When NiFe (space group Pm-3m) is calculated with CHGNet 0.3.0 (machine-learned potential), the volume is 12 Å³/atom. Experimentally, NiFe (P4/mmm) has a volume of 11.49 Å³/atom (diffraction).

When zvyagintsevite (Pd<sub>3</sub>Pb) is calculated with DFT-r2SCAN, the lattice constant a is 4.078 Å, the density is 12.89 g/cm³ and the mean distance to the nearest neighbour is 2.883 Å. Experimentally, it has a = 4.02 Å (synthetic) and a density of 13.32 g/cm³ (synthetic).

When Sr<sub>2</sub>CoZnO<sub>2</sub>S<sub>2</sub> (space group P3m1) is calculated with TPSS, the largest spin moment on one atom is 2.208 μB.

We ran HLE17 on MgGa<sub>2</sub>SnO<sub>6</sub> (space group R3) and found that its mean electron mass is 0.29 m_e.

When a two-dimensional structure of hafnium disulfide is calculated with DFT-r2SCAN, the hole mass (harmonic mean over directions) is 0.269 m_e.

When Pb4CdS4Te (space group I4/m) is calculated with DFT-r2SCAN, the volume is 27 Å³/atom.

When yttrium arsenate (space group P2<sub>1</sub>/c) is calculated with DFT-r2SCAN, the hole mass (harmonic mean over directions) is 1.375 m_e, the shear modulus (Hill average) is 99.04 GPa, the Young's modulus (Hill average) is 250.6 GPa, the Poisson's ratio (Hill average) is 0.265 and the longitudinal speed of sound in a polycrystal is 7.352 km/s.

We ran r2SCAN+D3(BJ) on TiSOCl<sub>6</sub> (space group P-1) (-2% biaxial strain in the (001) plane) and found that its calculated smallest direct gap is 2.717 eV.

When Li<sub>3</sub>AgLu<sub>4</sub>S<sub>8</sub> (space group P-3m1) is calculated with r2SCANh, the onset of strong absorption (10 per μm) is 3.491 eV, the reflectance at 589 nm is 19.48 %, the refractive index at 589 nm is 2.580, the extinction coefficient at 589 nm is 0.000, the refractive index at 193 nm is 2.659 and the extinction coefficient at 193 nm is 0.987.

When CaLu<sub>2</sub>O<sub>4</sub> (space group Fd-3m) is calculated with SevenNet-0 (machine-learned potential), the lowest optical phonon at the zone centre (negative if imaginary) is 71.71 cm⁻¹.

When Ba4MgO5 (space group I4/m) is calculated with DFT-PBEsol (remark: doubtful), the hole mass (harmonic mean over directions) is 0.958 m_e.

When Ta<sub>2</sub>V<sub>2</sub>CrRh (space group P-1) is calculated with DFT-PBEsol, the volume is 14 Å³/atom.

When LiTaRhTl (space group F-43m) is calculated with BLYP, the energy of formation is -0.1 eV/atom.

When V<sub>2</sub>Os (space group P-3m1) is calculated with MACE-MPA-0 (machine-learned potential), the volume is 14 Å³/atom.

We ran G0W0+BSE on SnSi<sub>4</sub>O<sub>9</sub> (space group C2) (at 4.5 GPa) and found that its binding energy of the lowest direct exciton is 0.724 eV, its energy of the lowest bright exciton is 4.680 eV and its refractive index at 589 nm with excitons is 1.910.

When C<sub>3</sub>H<sub>6</sub>MoN<sub>2</sub>O<sub>6</sub> (space group P2<sub>1</sub>/m) is calculated with DFT-HSE06 (remark: doubtful: it includes the strain energy of another functional's geometry), the energy of formation is -0.5 eV/atom.